triclinic TiTl2O3 (P-1) by r2SCAN+rVV10 -> net spin moment 0.00 μB/atom
SrAlTcO6 (P312) by r2SCAN -> V/N 13.0 Å3/atom
PaAs (Fm-3m) by linear response in PBEsol, with spin-orbit coupling -> electron-phonon coupling constant λ including spin-orbit coupling 0.080
monoclinic Sn3ZnCuP5 (C2) by r2SCAN+rVV10 -> average electron effective mass 0.08 m₀
cubic rhenium ditelluride (F-43m) by r2SCAN+rVV10 -> ΔHf -0.03 eV/atom
rhombohedral Pt4Sr4GeP3 (R3) by r2SCAN -> net spin moment 0.00 μB/atom
LiHf2Rh3 (P-3m1), wavelength: 633, thickness: 10 by PBEsol -> CIELAB yellow-blue coordinate b* 5, chroma in the L*a*b* color space 6, solar absorptance of a flat surface 44 %, luminous transmittance in daylight (10 nm film) 32 %, bandwidth of hyperbolic dispersion 0.00 eV, reflectivity difference ΔR between polarisations at λ = 633 nm 6 points
Cs3SbSe4 (P21/m) by r2SCAN+rVV10 -> ρ 4.22 g/cm³, E_hull (compound itself excluded from the hull) 34 meV per atom, cohesive energy 3.04 eV/atom
orthorhombic indium oxyhydroxide (Cmc21) by HSE06 -> calculated minimum direct energy gap 3.68 eV; vs experimental value: InO(OH) (Pmn21): optical gap = 3.7 eV (at an unstated temperature, by diffuse reflectance, on a powder)
monoclinic CuLu4Te8 (Pm) by r2SCAN+rVV10 -> signed spin polarisation of the current (majority +, minority −) 0.0 %, r.m.s. velocity on the Fermi surface 12.72 10⁵ m/s, minimum plasma frequency over all directions 0.13 eV, ρ × λ 55.3 10⁻¹⁶ Ω m², ρλ along the best axis 18.8 10⁻¹⁶ Ω m², largest principal value of ωp 6.23 eV
triclinic RhPtSeBr5 (P-1) by HSE06 -> calculated energy band gap 1.70 eV
tetragonal Ga2PbS4 (I4) by r2SCAN+rVV10 -> net spin moment 0.00 μB/atom
Pb2ScSbO6 (R3) by HSE06 -> calculated energy band gap 4.23 eV
Bi2ZnO4 (I222) by r2SCAN, averaged at 300 K -> mean hole effective mass mh* 4.37 m₀
monoclinic VTi2SrNaSiO10 (C2) by G0W0@r2SCAN -> minimum direct gap from r²SCAN-based G₀W₀ 5.05 eV, energy difference between the lowest direct and fundamental quasiparticle gaps (G₀W₀, r²SCAN starting point) 0.17 eV
rhombohedral barium orthoborate (R-3c) by DD-r2SCANH with spin-orbit coupling -> calculated energy band gap 7.71 eV
orthorhombic ScB3O6 (Ibam) by r2SCAN, of the electrons alone, at long wavelengths -> optical anisotropy Δn 0.017, refraction index 1.847
RbBrF (I4/mmm) by r2SCAN+rVV10 -> highest Γ-point phonon frequency without LO–TO splitting 294 cm⁻¹, wavenumber of the most intense Raman band in the 120–400 cm⁻¹ region 248 cm⁻¹, Raman scattering efficiency of the strongest peak in the 120–400 cm⁻¹ range 769.8 10⁻⁹ per cm and steradian, total Raman scattering efficiency in the 120–400 cm⁻¹ range (excluding LO modes) 839.6 10⁻⁹ per cm and steradian, fraction of the full spectrum's integrated Raman intensity due to the strongest line from 120 to 400 cm⁻¹ 82 %
NaMgH3 (Pm-3m) by HSE06 -> calculated energy band gap 3.78 eV
tetragonal tungsten(VI) oxytetrabromide (I4) by r2SCAN+rVV10 with independent particles and HSE06's gap, at long wavelengths -> zero-frequency birefringence at the independent-particle level 0.498, long-wavelength refractive index (IPA) 2.65
NiSi4 (P3m1) by PBEsol, harmonic -> lowest Γ-point optical phonon frequency (PBEsol, negative if imaginary) 51 cm⁻¹, PBEsol maximum zone-center phonon frequency without the nonanalytic term 496 cm⁻¹, lowest phonon frequency at cell-doubling q-points (PBEsol, negative if imaginary) 29 cm⁻¹, most negative imaginary-mode wavenumber calculated with the PBEsol functional (0 if none) 0 cm⁻¹, maximum phonon frequency (PBEsol) 496 cm⁻¹, centroid of the PBEsol phonon density of states 279 cm⁻¹
orthorhombic ThBe2B2O7 (Pmn21) by PBEsol -> calculated minimum direct energy gap 4.40 eV
monoclinic Pb2In2Ba (C2/m) by r2SCAN -> V/N 33.6 Å3/atom
C54 Al2Ru by r2SCAN -> net spin moment 0.00 μB/atom